Simulation summary

## Nb2Ru3Al [Cmmm]
optB88-vdW results
density of electronic states g(E) within roughly 0.2 eV on either side of the Fermi level: 0.655 states/eV per atom

## SrMgCu$_2$Si$_2$ [P-3m1, no. 164]
r²SCAN results
density of electronic states g(E) within roughly 0.2 eV on either side of the Fermi level: 0.392 states/eV per atom
direction-averaged ω$_p$: 4.781 eV
ħω_p,ab: 5.076 eV
Drude plasma frequency for light polarized along c: 4.127 eV
directionally averaged resistivity–mean free path product: 14.45 10⁻¹⁶ Ω m²
resistivity–mean free path product in the basal plane: 13.24 10⁻¹⁶ Ω m²

## hR24-WB$_3$ [R-3m, no. 166]
r²SCAN results
density of electronic states g(E) within roughly 0.2 eV on either side of the Fermi level: 0.098 states/eV per atom
arithmetic mean of the Voigt and Reuss shear moduli: 251.9 GPa
E$_{VRH}$: 590.5 GPa
elastic tensor component C$_{11}$: 665.5 GPa
elastic tensor component C$_{12}$: 102.9 GPa
elastic tensor component C$_{13}$: 175.2 GPa

## InLa2Zn3Al4 [P-4m2]
MS-B86bl results
density of electronic states g(E) within roughly 0.2 eV on either side of the Fermi level: 0.287 states/eV per atom

## ScTiN [P-6m2, no. 187], lattice fixed to that of ScZrN
r²SCAN-L results
remark: doubtful: the average over energy may be far from the value at the Fermi level itself, and can even change the other way
density of electronic states g(E) within roughly 0.2 eV on either side of the Fermi level: 0.638 states/eV per atom

## Ti$_2$S [P-3m1, no. 164]
HSE results
density of electronic states g(E) within roughly 0.2 eV on either side of the Fermi level: 0.253 states/eV per atom
mean magnitude of the group velocity on the Fermi surface: 2.995 10⁵ m/s

## HfPdAl$_2$ [P4/mmm, no. 123]
r²SCAN results
density of electronic states g(E) within roughly 0.2 eV on either side of the Fermi level: 0.384 states/eV per atom
mean magnitude of the group velocity on the Fermi surface: 6.629 10⁵ m/s
direction-averaged ω$_p$: 5.401 eV
ħω_p,ab: 5.488 eV
Drude plasma frequency for light polarized along c: 5.222 eV
directionally averaged resistivity–mean free path product: 12.05 10⁻¹⁶ Ω m²

## Sn$_2$Ge$_4$SiC [Fmm2, no. 42], +1.6% strain applied along the [001] axis
r²SCAN results
density of electronic states g(E) within roughly 0.2 eV on either side of the Fermi level: 0.032 states/eV per atom
ΔE vs. the undeformed cell: 1.787 meV/atom
σ$_{uniaxial}$ (tensile > 0): 1.653 GPa

## TiWCoCu [Pmmm]
HISS results
density of electronic states g(E) within roughly 0.2 eV on either side of the Fermi level: 0.564 states/eV per atom
mean magnitude of the group velocity on the Fermi surface: 4.610 10⁵ m/s
arithmetic mean of the Voigt and Reuss shear moduli: 78.43 GPa
E$_{VRH}$: 208.9 GPa
isotropic Poisson ratio (VRH): 0.332
isotropic aggregate V$_P$: 5.261 km s⁻¹

## full-Heusler Co$_2$FeAl, -1.5% strain applied along the [111] axis
LDA results
density of electronic states g(E) within roughly 0.2 eV on either side of the Fermi level: 0.394 states/eV per atom
mean magnitude of the group velocity on the Fermi surface: 4.598 10⁵ m/s
spin polarization near E$_F$: 16.04 %
largest on-site spin moment: 2.622 μ_B
experiment: CoFe0.5Al0.5 (Pm-3m): ordered moment = 2.68 μB (film, 10 nm, for Fe, 300 K, XMCD sum rules)

## TiVC [Cmmm]
HSE results
density of electronic states g(E) within roughly 0.2 eV on either side of the Fermi level: 0.391 states/eV per atom

## Ag$_4$Au$_4$Ge [I4/mmm, no. 139]
r²SCAN results
remark: doubtful
density of electronic states g(E) within roughly 0.2 eV on either side of the Fermi level: 0.244 states/eV per atom